Computed values

Within GGA-PBE, MnP-type iron monophosphide (-3% biaxial strain parallel to (010)) is found to have a volume of 11.0 Å³/atom. As measured, unstrained FeP (Pnma) has a volume of 11.80 Å³/atom (diffraction).
NbCuCo2 (P4/mmm) was studied in GGA-PBE, where its volume equals 12.5 Å³/atom.
FeCoGa₂ (Pmc2₁, no. 26) was studied in GGA-PBE, where its volume equals 13.0 Å³/atom.
AgBiPI (R3m, no. 160) was studied in MACE-MPA-0+D3(BJ) (machine-learned potential), where its volume equals 26.1 Å³/atom.
ZnO (P4/mmm) (-1% biaxial strain in the (001) plane) was studied in LDA, where its volume equals 13.1 Å³/atom. Experiment gives unstrained ZnO (P63mc) a volume of 11.90 Å³/atom (298 K, diffraction).
ordered Ga₀.₅Al₀.₅P (R3m, no. 160) was studied in GFN1-xTB (tight binding), where its volume equals 21.9 Å³/atom.
Within SevenNet-0 (machine-learned potential), K4SnS4 (P-43m) is found to have a volume of 32.3 Å³/atom.
calcite-type manganese carbonate was studied in GGA-PBE, where its volume equals 10.5 Å³/atom. In the lab, it shows a volume of 10.28 Å³/atom (diffraction).
Within MACE-MPA-0 (machine-learned potential), CoNiSiS₄ (Cm, no. 8) is found to have a volume of 16.3 Å³/atom.
HfZr2TaN4 (P3m1) (-0.5% biaxial strain in the (0001) plane) was studied in PET-OMAD-S (machine-learned potential), where its volume equals 11.2 Å³/atom.
Within GGA-PBE, Ta₂NbSi₆ (C222, no. 21) is found to have a volume of 14.7 Å³/atom.
ZrCrN₂ (R3̄m, no. 166) was studied in MACE-MPA-0 (machine-learned potential), where its volume equals 10.3 Å³/atom.
Within rev-vdW-DF2, Ge₂SbGaTe₅ (P3m1, no. 156) (+1.6% biaxial strain parallel to (0001)) is found to have a volume of 28.8 Å³/atom.
WMoN2 (Pmm2) (+1% biaxial strain in the (001) plane) was studied in PET-OMAD-S (machine-learned potential), where its volume equals 10.1 Å³/atom.
TiGeO₄ (P4̄2₁m, no. 113) was studied in MACE-MPA-0 (machine-learned potential), where its volume equals 10.2 Å³/atom.
wilkmanite (trinickel tetraselenide) (+1.5% biaxial strain parallel to (010)) was studied in BLYP, where its volume equals 19.2 Å³/atom. When unstrained Ni3Se4 (C2/m) is measured, the volume is 16.79 Å³/atom (diffraction).